Simulation summary

Calculations on rock salt lanthanum monosulfide [Fm-3m, cubic] with MACE-MPA-0 (machine-learned potential) yield an average volume per atom of 25.4 Å3/atom. Measurements on it find a volume of 25.08 Å³/atom (diffraction).

With DFT-PBEsol, we obtain for TaNb3AsP3 [Pmm2, orthorhombic] (ε_[100] = -0.75%, uniaxial) an average volume per atom of 15.9 Å3/atom.

Calculations on TiSnTaS6 [P3m1, trigonal] (biaxially strained by +1% in the (0001) plane) with r²SCAN+D3(BJ) yield an average volume per atom of 20.8 Å3/atom.

With PET-OMat-S (machine-learned potential), we obtain for Hf4ZrNbN6 [P3m1] (-1.5% biaxial strain in the (0001) plane) an average volume per atom of 11.5 Å3/atom.

With DFT-PBE, we obtain for AlNb [P4/mmm, tetragonal] an average volume per atom of 16.8 Å3/atom.

With TPSS, we obtain for SnSi3 [P3m1] an average volume per atom of 23.6 Å3/atom.

Calculations on TaO2 (tantalum dioxide) [I4_1/amd, tetragonal] with DFT-PBEsol yield an average volume per atom of 11.7 Å3/atom. In experiments on TaO2 (I41/a), the volume is 11.31 Å³/atom (diffraction).

Calculations on CdHg4Te5 [I-4m2] (-0.75% biaxial strain in the (100) plane) with DFT-PBE yield an average volume per atom of 36.5 Å3/atom.

With DFT-PBE, we obtain for In3As2Sb [P3m1, trigonal] an average volume per atom of 32.1 Å3/atom.

Calculations on ScGe2SbTe5 [P3m1, trigonal] with rev-vdW-DF2 yield an average volume per atom of 29.2 Å3/atom.

Calculations on SrLiSn [P6_3/mmc, hexagonal] (biaxially strained by +1.5% in the (0001) plane) with TPSS yield an average volume per atom of 29.3 Å3/atom.

Calculations on HfFeCoNi [P4mm, tetragonal] with DFT-PBEsol yield an average volume per atom of 13.0 Å3/atom.

Calculations on MoSSe [P-3m1, trigonal] with rev-vdW-DF2 yield an average volume per atom of 19.6 Å3/atom.

With DFT-PBEsol, we obtain for cubic zirconium oxide (external pressure of 16 GPa) an average volume per atom of 10.2 Å3/atom. Measurements on ZrO2 (Fm-3m) at ambient pressure find a volume of 10.99 Å³/atom (diffraction).

Calculations on C16 Zr2Ni [I4/mcm, tetragonal] with DFT-PBEsol yield an average volume per atom of 17.7 Å3/atom. In experiments on Zr2Ni (I4/mcm), the volume is 18.47 Å³/atom (diffraction).

Calculations on CdCo3O4 [Pm, monoclinic] with MACE-MPA-0 (machine-learned potential) (remark: not the ground state) yield an average volume per atom of 13.3 Å3/atom.